{"compound": "rhombohedral Re4S4Te3Se", "space_group": "R3m", "system": "+1% (0001) biaxial strain", "method": "HSE", "mean atomic volume [Å³/atom]": 20.8}
{"compound": "orthorhombic NbMo2Si6", "space_group": "C222", "system": "under biaxial strain of +2% in the (001) plane, other dimensions fixed", "method": "SevenNet-0 (machine-learned potential)", "strain energy [meV per atom]": 12.53, "average in-plane normal stress (+ tensile, − compressive) [GPa]": 6.776}
{"compound": "orthorhombic Lu4Se3S3", "space_group": "Pmc21", "method": "r²SCAN", "reciprocal of the direction-averaged inverse hole effective mass [m_e]": 0.891}
{"compound": "orthorhombic sulfur", "space_group": "Cmme", "system": "under an applied pressure of 4 GPa", "measured": "S (orthorhombic S8, Fddd) at ambient pressure: highest zone-centre phonon 470 cm⁻¹ (powder, Raman)", "method": "DFT-LDA", "remark": "without LO-TO splitting", "highest phonon wavenumber at q = 0 (without LO–TO splitting) [1/cm]": 735}
{"compound": "tetragonal AgIn3As2S2", "space_group": "P-4m2", "system": "under an applied pressure of 1.5 GPa", "method": "DFT-LDA", "mean atomic volume [Å³/atom]": 24.9}
{"compound": "Cs4ZnP2", "space_group": "R-3m", "system": "+1.6% biaxial strain in the (0001) plane", "method": "GGA-PBEsol", "lowest optical-branch frequency at the BZ center (negative for an imaginary mode) [1/cm]": 30.37}
{"compound": "tetragonal HfTiLi2", "space_group": "P4mm", "system": "same cell size and shape as HfTiAg2", "method": "PBEsol+DMFT", "calculated E_gap [eV]": 0.00}
{"compound": "tetragonal Al2GeS", "space_group": "I-42d", "system": "under biaxial strain of -1.5% in the (110) plane, other dimensions fixed", "method": "SevenNet-l3i5 (machine-learned potential)", "remark": "without LO-TO splitting", "highest phonon wavenumber at q = 0 (without LO–TO splitting) [1/cm]": 331}
{"compound": "tetragonal Y2NiN2", "space_group": "I4/mmm", "method": "MACE-MPA-0 (machine-learned potential)", "lowest optical-branch frequency at the BZ center (negative for an imaginary mode) [1/cm]": 131.8}
{"compound": "orthorhombic BeCdSn2Sb2As2", "space_group": "Fmm2", "method": "DFT-LDA", "remark": "doubtful: it includes the strain energy of another functional's geometry", "E_mix (ref. BeCdSn2As4 and BeCdSn2Sb4, both I-42m) [meV per atom]": 22.33}
{"compound": "monoclinic Zn3Al", "space_group": "C2/m", "system": "+2% (010) biaxial strain", "method": "r²SCAN", "remark": "doubtful", "mean carrier speed at the Fermi energy [10⁵ m/s]": 13.67}
{"compound": "orthorhombic Cd2OS", "space_group": "Pnma", "method": "r²SCAN+rVV10", "remark": "doubtful: it relaxed to a cell whose proportions differ from the given one's by over 8%", "ΔHf [eV per atom]": -0.97}